Within mTASK, cubic FeS<sub>2</sub> (based on the r2SCAN crystal structure) is found to have a calculated direct gap E<sub>g</sub>^dir of 1.32 eV. In the lab, RbF (Fm-3m) shows a band gap of 10.4 eV. Within r2SCANh, rocksalt RbF (based on the r2SCAN crystal structure) is found to have a calculated direct gap E<sub>g</sub>^dir of 7.45 eV. In experiments on Si3N4 (Fd-3m), the band gap is 4.85 eV (powder, soft X-ray emission and absorption). Within revPBE, gamma-Si<sub>3</sub>N<sub>4</sub> (Fd-3m) is found to have a calculated direct gap E<sub>g</sub>^dir of 3.39 eV. In experiments on B4C (R-3m), the band gap is 2.09 eV (optical measurements). rhombohedral B4C (R-3m) (on the r2SCAN structure) was studied in PBE0, where its calculated direct gap E<sub>g</sub>^dir equals 3.28 eV. Within r2SCAN+D4, CsCu2I3 (Cmcm) is found to have a calculated direct gap E<sub>g</sub>^dir of 2.38 eV. Pb<sub>2</sub>Nb<sub>2</sub>O<sub>3</sub>(SeO<sub>3</sub>)<sub>4</sub> (C2/c) was studied in r2SCANh, where its calculated direct gap E<sub>g</sub>^dir equals 3.81 eV. K<sub>2</sub>Mo<sub>3</sub>O<sub>10</sub> (C2/c) was studied in PBE0, where its calculated direct gap E<sub>g</sub>^dir equals 5.81 eV. Experimentally, Ba0.6Sr0.4TiO3 (alloy, Pm-3m) has a smallest direct gap of 3.55 eV (film, optical transmission). Ba<sub>3</sub>Sr<sub>2</sub>Ti<sub>5</sub>O<sub>15</sub> (C2/m) (based on the r2SCAN crystal structure) was studied in HISS, where its calculated direct gap E<sub>g</sub>^dir equals 4.09 eV.